First-principles data

Compound  Space group  System  Functional  Remark  Calculated band gap E_g [eV]  measured
Mo3 Nb2 Zr1  P4/mmm  -  OFR2  -  0.00  -
delafossite silver aluminium oxide  R-3m  under uniaxial strain of -2.25% in the [1-100] direction  SOGGA11-X  -  4.89  unstrained AgAlO2 (3-layer polytype, R-3m): band gap 3.2 eV (powder, diffuse reflectance)
Co2 Ge2 Lu1  I4/mmm  under uniaxial strain of -3% in the [001] direction  HISS  -  0.00  -
α-stannous sulfide  -  -  QSGW  -  1.48  band gap 1.16 eV (orthorhombic (GeS-type, Pnma), single crystal, 20 K, x-polarised optical absorption)
L12 TiRh3  -  -  DFT-LDA  -  0.00  band gap 0 eV (a metal, no gap)
MgPb3Sn2Te6  C2/m  -  PBEsol0+SOC  -  0.89  -
Ag4SiGeTe6  Cm  -  PBE0  doubtful: the k-mesh, or the interpolation on it, may be too coarse  0.61  -
Al1 As1 La1 P1  Cc  at the lattice parameters of InAlPAs  HSE06 hybrid DFT  -  0.97  -
K1 P1 S1 Se1  Cc  -  HSE06 hybrid DFT  -  2.53  -
h-boron nitride  P63/mmc  -  GW (G0W0 from r2SCAN)  -  6.10  band gap 6.4 eV (hexagonal, approximate)
ScSnTe  P4/nmm  -  HSE06 hybrid DFT  -  0.00  -
YO2  C2/m  on the lattice of LuO2  HSE06 hybrid DFT  -  5.87  -
Ga1 In2 N6 Sc3  P3m1  -  r2SCAN+D3(BJ)  -  1.64  -
Ge1 N4 Si1 Zn2  I-4  -  HSE06 hybrid DFT  -  4.02  -
manganese germanium nitride  P63/mmc  -  PBEsol+SOC  -  0.00  MnGeN2 (Pna21): band gap 2.5 eV (powder, diffuse reflectance)
KNaCa2Br6  R3  -  DD-PBE0+SOC  -  7.14  -
FeGa3  P42/mnm  on the lattice of OsGa3  HSE06 hybrid DFT  -  0.94  -
Nb1 Re1 Se2 Te2  P3m1  -  HSE06 hybrid DFT  -  0.00  -
Al3 In9 Ru4  P1  +2.4% biaxial strain parallel to (001)  TPSSh  -  0.34  -
Hf3 S5 Te3 Zr1  P3m1  -  r2SCAN meta-GGA  -  0.00  -
Hg2 S2 Te3 Zn3  R3m  -  r2SCAN+SOC  -  0.00  -
Au1 Co1 In3  P3m1  -  optB86b-vdW  -  0.00  -
Bi1 Ca2 La1 O6  C2/m  at the lattice parameters of Ca2LaNbO6  HISS  -  4.11  -
RbBe2F5  C2  +6.75% shear strain between [001] and [010]  HSE06 hybrid DFT  -  9.30  -